According to PBEsol, tsumoite (bismuth monotelluride) has a mean atomic volume of 33.6 Å³ per atom. As measured, it has a volume of 33.89 Å³/atom (diffraction). According to DD-r²SCANH with spin-orbit coupling, K₂PbO₃ (potassium metaplumbate) (Cmc2₁) has a theoretical energy gap of 4.00 eV. At the a learned potential, which relaxed it where DFT didn't level, BaAu2Pb3 (P6/mmm) shows a MLIP-optimized volume of 28.14 Å³ per atom, a ΔEf (MLIP-only relaxation) of -0.255 eV atom⁻¹ and an energy above hull (E_hull) from relaxation with only a machine learning interatomic potential of 108 meV per atom. According to r²SCAN, VSrO₃F (Pnma) has a maximum zone-center phonon frequency without the nonanalytic correction of 1008 cm-1, a phonon frequency ω of the strongest Raman-active mode with 120 < ω < 400 cm⁻¹ of 152 cm-1, a scattering efficiency S of the strongest band at Raman shifts from 120 to 400 cm⁻¹ of 576.5 10⁻⁹ per cm and steradian, a total Raman dS/dΩ (non-LO modes, 120–400 cm⁻¹) of 1296.0 10⁻⁹ per cm and steradian and a Raman area ratio A_peak/A_total (strongest peak within 120–400 cm⁻¹ over full spectrum) of 24 %. At the r²SCAN level, CaPaP2 (I41/amd) shows an enthalpy of formation of -1.43 eV atom⁻¹. At the r²SCAN level, SmNbO4 (P21/c) shows a shear modulus of 60 GPa and a Young's modulus of 159 GPa. According to r²SCAN, RbAsF₆ (rubidium hexafluoroarsenate(V)) (R-3) has an optical dielectric constant of 1.97, a lowest Γ-point optical vibrational wavenumber of 78 cm-1 and a max. Gamma-point phonon frequency (incl. LO/TO splitting) of 716 cm-1. At the PBEsol with the coupling to phonons level, the Ba-La-In compound BaLaIn₂ (Cmmm) shows a Sommerfeld coefficient of 11.16 mJ/(mol K²). At the r²SCAN+rVV10 level, Ca₅Au₄Te₃ (calcium gold telluride) (P-3m1) shows a theoretical energy gap of 0.00 eV. According to r²SCAN, from the optical spectrum, Ba₂Cd₃Sb₄ (barium cadmium antimonide) (C222) has a Drude plasma frequency of 3.09 eV. At the r²SCAN level, rhombohedral double perovskite TaBiBa₂O₆ shows a highest hole effective mass in any crystal direction of 0.53 m0, a splitting between the top two valence bands at the VBM of 1.90 eV, a smallest vertical gap to the next band up among states near the conduction band edge of 0.36 eV and a minimum energy spacing between the highest and second-highest valence bands near the band edge of 1.47 eV. At the optB86b-vdW level, LuOF (R-3m) shows a net spin moment of 0.00 μB/atom.